When tetragonal Ir₂CsB₂ (I4/mmm, tetragonal) is calculated with r²SCAN+rVV10, the enthalpy of formation is -0.26 eV per atom. We ran r2SCAN on cubic IrLu₂Li (Fm3̄m, cubic) (species: O2) and found that its negative of the reaction energy for O₂ uptake is 12.01 eV per molecule and its gravimetric O₂ uptake in the first step is 5.8 %. We ran r2SCAN on tetragonal PaSmO₄ (I4₁/amd, tetragonal) and found that its atomic volume is 13.3 Å³/atom. We ran r²SCAN, with faces that a learned potential relaxed and DFT didn't on trigonal Y₂O₂(CN₂) (yttrium oxide carbodiimide) (P3̄m1, trigonal) and found that its E_f (5 nm NP, from slabs relaxed by MLIP, not DFT) is -2.286 eV per atom. We ran r²SCAN+rVV10 on trigonal YLi₃Sb₂ (P3̄m1, trigonal) and found that its enthalpy of formation is -0.97 eV per atom. When [(CH3)3C]2Si(OCH3)2 at a temperature of 280 °C is calculated with B3LYP-D3(BJ), the oxide-surface transition-state energy is 0.96 eV and the reaction energy (oxide surface) is -0.44 eV. When triclinic Ca₂P₂F₁₃Cl (P1̄, triclinic) (site: Ca2) is calculated with PBEsol ΔSCF, scaled to measurement, the energy of the first 4f→5d absorption band of Ce³⁺ is 4.66 eV and the emission energy E_em of the 5d → 4f transition of Ce³⁺ is 4.26 eV. We ran r²SCAN+D4 on wurtzite aluminium antimonide (P6₃mc, hexagonal) and found that its enthalpy of formation is -0.23 eV per atom. Measurements on AlSb (F-43m) find a formation enthalpy of -50.4 kJ/mol (298 K). We ran r²SCAN+rVV10 on orthorhombic Pt₂La₂Ca (Cmmm, orthorhombic) and found that its crystallographic density D_x is 8.28 g/cm3, its energy above the lowest-energy combination of other phases is 35 meV per atom, its cohesive energy (E_coh) is 5.55 eV per atom and its DOS at E_F is 0.85 per eV per atom. We ran r²SCAN+rVV10 on triclinic HgY₂S₄ (P1̄, triclinic) and found that its enthalpy of formation is -1.75 eV per atom. When Ge: the Ge(001) surface with 1 O, 2 P and 2 H added, structure ecec07 is calculated with PBEsol, the energy relative to the starting structure is -3.18 eV. We ran r2SCAN on cubic OsReHf₂ (Fm3̄m, cubic) and found that its enthalpy of formation is -0.56 eV per atom.